Calculations on Lu2Si2O7 (C2/m) with PBEsol+D3 yield a calculated Eg of 4.65 eV. When it is measured, the optical gap is 7.15 eV (10 K, exciton peak in synchrotron VUV luminescence excitation).

Calculations on HfTiO4 (I41md) (+1.5% biaxial strain in the (001) plane) with HSE06 yield a calculated Eg of 3.89 eV. In experiments on HfTiO4 (orthorhombic, Pbcn), the optical gap is 3.42 eV (film, annealed, indirect allowed transition, XPS Hf:Ti 0.38:0.62, optical absorption).

With GLLB-SC, we obtain for Cd3SeTe2 (I-4m2) a calculated Eg of 1.28 eV.

With SCAN, we obtain for iron gallium telluride (FeGa2Te4) (P-42m) (+2% biaxial strain in the (001) plane) a calculated Eg of 0.21 eV.

Calculations on ordered CsSn0.5Ge0.5Br3 (P4/m) with GGA-PBE yield a calculated Eg of 0.29 eV. In the lab, CsSn0.5Ge0.5Br3 (alloy, Pm-3m) shows a band gap of 1.9 eV (diffuse reflectance).

With HSE06@PBE, we obtain for ordered GaP0.4As0.2Sb0.4 (Cm) a calculated Eg of 1.09 eV.

Calculations on magnesium cadmium tin oxide (MgCd2SnO4) (Amm2) (-1% uniaxial strain along [010]) with PBE+D3(BJ) yield a calculated Eg of 0.60 eV.

With r²SCAN, we obtain for titanium tin oxide (Ti3SnO8) (C2/m) (-1.2% biaxial strain in the (001) plane) a calculated Eg of 2.24 eV.

Calculations on Mg6SiO8 (P63mc) with GGA-PBEsol yield a calculated Eg of 0.59 eV.

Calculations on GeSi2O6 (C2) (-0.8% uniaxial strain along [001]) with PBE0 yield a calculated Eg of 7.25 eV.

Calculations on double perovskite Cs2AgAsBr6 with optB88-vdW yield a calculated Eg of 0.74 eV.

Calculations on a sheet of PtS2 (on the lattice of PtSe2) with HSE06 yield a calculated Eg of 2.11 eV.

Calculations on an ultrathin sheet of WSSe (on the lattice of TiSSe) with GGA-PBE yield a calculated Eg of 0.70 eV.

Calculations on titanium oxide (TiO2) (P3121) with HSEsol yield a calculated Eg of 4.83 eV. When TiO2 (phase not stated) is measured, the band gap is 3.03 eV (0 K, direct).

Calculations on indium aluminum oxide (InAlO3) (P63/mmc) with LDA yield a calculated Eg of 2.35 eV.

With GGA-PBEsol, we obtain for ordered Sn1.5Ge0.5C (I-4m2) (+1.5% uniaxial strain along [110], other dimensions held) a calculated Eg of 0.00 eV.

With GW (G₀W₀@LDA), we obtain for magnesium oxide (MgO) (F-43m) a calculated Eg of 6.13 eV. In experiments on MgO (Fm-3m), the band gap is 7.7 eV (direct, optical).

Calculations on Sc2GaN3 (P-3m1) (+2.4% biaxial strain in the (0001) plane) with PBEsol0 yield a calculated Eg of 2.50 eV.

Calculations on ordered SrClBr0.5I0.5 (R3m) (+3.6% biaxial strain in the (0001) plane, other dimensions held) with HSE06@PBE yield a calculated Eg of 5.01 eV.

Calculations on SnGeInSb3Te8 (Pm) (on the lattice of SnGeBiSb3Te8) with WC yield a calculated Eg of 0.00 eV.

With GW (G₀W₀@PBE), we obtain for wurtzite GaP (P63mc) (-0.5% uniaxial strain along [11-20]) a calculated Eg of 2.07 eV. As measured, GaP (wurtzite, P63mc) has a band gap of 2.13 eV (nanostructure, 4 K).

Calculations on a sheet of InBr with HSE06@PBE yield a calculated Eg of 2.94 eV.

Calculations on tungsten sulfide (WS2) (P63/mmc) (+3.6% biaxial strain in the (0001) plane, other dimensions held) with HSE06 yield a calculated Eg of 1.09 eV. When unstrained WS2 (P63/mmc) is measured, the band gap is 1.32 eV (indirect, bulk).

Calculations on Al4PN3 (P-43m) with r²SCAN yield a calculated Eg of 0.00 eV.